First-principles data

With optB88-vdW, we obtain for Ag₃AuBa₃ (No. 12) a near-Fermi-level density of states (DOS, window half-width ≈ 0.4 eV) of 0.589 states/eV per atom.

Calculations on the neutral Al vacancy (V_Al) in Al₂CoMn (No. 225) (32-atom cell) with PBEsol (remark: doubtful) yield a near-Fermi-level density of states (DOS, window half-width ≈ 0.4 eV) of 0.791 states/eV per atom, a spin polarization around the Fermi energy of 18.91 %, a net spin magnetisation per cell of 10.46 Bohr magnetons and a largest local spin magnetic moment μ_spin of 2.735 Bohr magnetons.

With rMS-RPBEl, we obtain for a (100) slab of Al₂SSe₂ (No. 44) (11.4 Å film) (remark: doubtful: it includes the strain energy of another functional's geometry) a surface energy per unit area of 0.33 J/m2.

Calculations on tetragonal CoRh₂Sb with r2SCAN yield an a of 4.025 Å and a lattice constant c of 7.194 Å. Measurements on it find a = 4.039, c = 7.105 Å (tetragonal D022 Heusler, single crystal, diffraction).

With r2SCAN, we obtain for the (100) surface of Pd3Te2 (Cmcm) (7.8 Å film) (remark: doubtful) a near-Fermi-level density of states (DOS, window half-width ≈ 0.2 eV) of 0.512 states/eV per atom.

Calculations on Rh substituting for P in CuPN2 (I-42d) (10% Rh) with DSH yield a theoretical highest occupied to lowest unoccupied eigenvalue gap of 1.919 eV.

With r2SCAN, we obtain for a (110) film of CaLaZnIn (about 8 Å thick, with Ba for the outermost Ca) (remark: doubtful) a near-Fermi-level density of states (DOS, window half-width ≈ 0.2 eV) of 0.556 states/eV per atom.

With HSE06, we obtain for a (112̄0) slab of Pd₂MgSr (No. 166) (4.5 Å film) a vacuum work function of 3.64 eV.

Calculations on the (11-20) surface of InMnVF6 (P312) (8.2 Å film) with r2SCAN (remark: doubtful: the cells may differ in a second way, such as a distortion that only some of them made, so their differences needn't come from the stated change) yield a theoretical E_gap of 1.06 eV.

Calculations on V₂Ca₂SrO₈ (No. 12) with LDA yield an average electron effective mass of 1.79 m_e.

With WC, we obtain for AgK₃H₄ (No. 44) an average volume per atom of 19.1 Å³/atom.

With PBEsol, we obtain for Ge incorporated on the In sublattice (Ge_In) in In₂RuY₆ (No. 157) (1 in 6) a ΔE_sub of -1.00 eV.

Calculations on a neutral O interstitial (Oᵢ) in TaCs₂Br₆ (No. 225) (36-atom cell, from the pure elements) with MACE-MPA-0 (machine-learned potential) yield an E_f of -2.49 eV.

With r2SCAN+SOC, we obtain for In incorporated on the Ag sublattice (In_Ag) (site 2 of 3) in Ag₅Pd₃ (No. 65) (1 in 20) (remark: doubtful: it includes the strain energy of another functional's geometry) a ΔE_sub of -1.24 eV.

With mBJ, we obtain for a neutral Zn vacancy (4-fold site) in Zn2HfO4 (Imma) (28-atom cell) (remark: doubtful) a net spin magnetisation per cell of 2 Bohr magnetons.

With optB88-vdW, we obtain for the neutral Te vacancy (V_Te) in AuIr₂Te₄ (No. 227) (56-atom cell) a near-Fermi-level density of states (DOS, window half-width ≈ 0.4 eV) of 0.388 states/eV per atom.